Computed values

formula; symmetry; system; method; result; measured
ScRh3Al; C2/m; -; DFT (r2SCAN); mean atomic volume 14.5 A^3/atom; -
Li2Ba2O3; I4/mmm, No. 139; -; GW (G₀W₀@HSE06); calculated band gap 4.41 eV; -
Nb2Se; C2/m; -; DFT (r2SCAN); ΔH_f -0.62 eV/atom; -
AgScMoO5; I4/mmm, No. 139; -; DFT (r2SCAN); magnetic moment 0.00 Bohr magnetons per atom; -
MnCu3; Pm-3m, No. 221; -; DFT (r2SCAN); "modulus of rigidity (G) 53 GPa; Young's modulus E 142 GPa"; -
ZrAu2Al2; C2/m; -; DFT (r2SCAN); ΔH_f -0.60 eV/atom; -
BaV2O2F8; P6, No. 168; spin polarisation off; hybrid DFT (HSE06); calculated band gap 5.67 eV; -
TcO3; Pm-3m, No. 221; double counting: following, bands: r2scan, kelvin: 600; r2SCAN+DMFT at 600 K; DMFT magnetic-ion character of the band-edge states (lesser of the two edge values, 0 if there is no gap or a broad band defines it) 0.00 %; -
KBiS; R-3m, No. 166; -; optB86b-vdW; mean atomic volume 36.2 A^3/atom; -
HfGe2N4; R-3m, No. 166; -; DFT (r2SCAN); magnetic moment 0.00 Bohr magnetons per atom; -
SbB2O3F3; P-1, No. 2; -; r2SCAN+rVV10; mean atomic volume 12.0 A^3/atom; -
InRhTiO5; Cc, No. 9; -; DFT (r2SCAN); "volumetric mass density 6.22 g/cm³; ΔE vs. competing phases 55 meV per atom; E_coh per atom 5.39 eV/atom"; -
Ba3NiTe4; Pmmm; -; DFT (r2SCAN); "volumetric mass density 5.34 g/cm³; ΔE vs. competing phases 163 meV per atom; E_coh per atom 3.96 eV/atom; D(E_F) 0.42 per eV per atom"; -
Mg4Si2O7(OH)2; Imm2, No. 44; -; r2SCAN+rVV10; "volumetric mass density 2.16 g/cm³; ΔE vs. competing phases 95 meV per atom; E_coh per atom 5.46 eV/atom"; -
AgNbO3; R-3; -; G₀W₀@r2SCAN (with r2SCAN's spin-orbit coupling added); "calculated G0W0+SOC direct band gap 3.92 eV; calculated ΔE_g (direct minus fundamental, SOC-corrected G0W0) 0.04 eV"; -
Cu2FeRh3O7; P6_3/mmc, No. 194; -; r2SCAN+U; mean atomic volume 11.5 A^3/atom; -
Hf2Mn4CuGa2C3; Cmcm; -; DFT (r2SCAN); calculated band gap 0.00 eV; -
Mn3Co4Ge; I4/mmm, No. 139; -; DFT (r2SCAN); "modulus of rigidity (G) 116 GPa; Young's modulus E 293 GPa"; -
Al2MoSe4; P-1, No. 2; spin polarisation off; r2SCAN+rVV10; mean atomic volume 23.1 A^3/atom; -
SrBeC; P4_2/mmc, No. 131; -; a learned potential, on a structure that the potential relaxed and DFT didn't; "V_MLIP (MLIP-relaxed geometry, not DFT-relaxed) 16.78 A^3/atom; MLIP formation energy (MLIP-relaxed structure, no DFT relaxation) 0.190 eV/atom; MLP-predicted formation energy with respect to competing phases for a structure relaxed by the MLP only, without DFT 410 meV per atom"; -
SrCuSb2O5; P1; -; DFT (r2SCAN); magnetic moment 0.00 Bohr magnetons per atom; -
GeBPO5; P-1, No. 2; -; r2SCAN+rVV10; "volumetric mass density 3.14 g/cm³; ΔE vs. competing phases 60 meV per atom; E_coh per atom 5.71 eV/atom"; -
cubic SiP2O7; Pa-3, No. 205; -; DFT (r2SCAN); ΔH_f -2.47 eV/atom; -
LaGaO3; R-3, No. 148; spin polarisation off; DFT (r2SCAN); mean atomic volume 13.2 A^3/atom; LaGaO3 (Pnma): volume 11.74 Å³/atom (diffraction)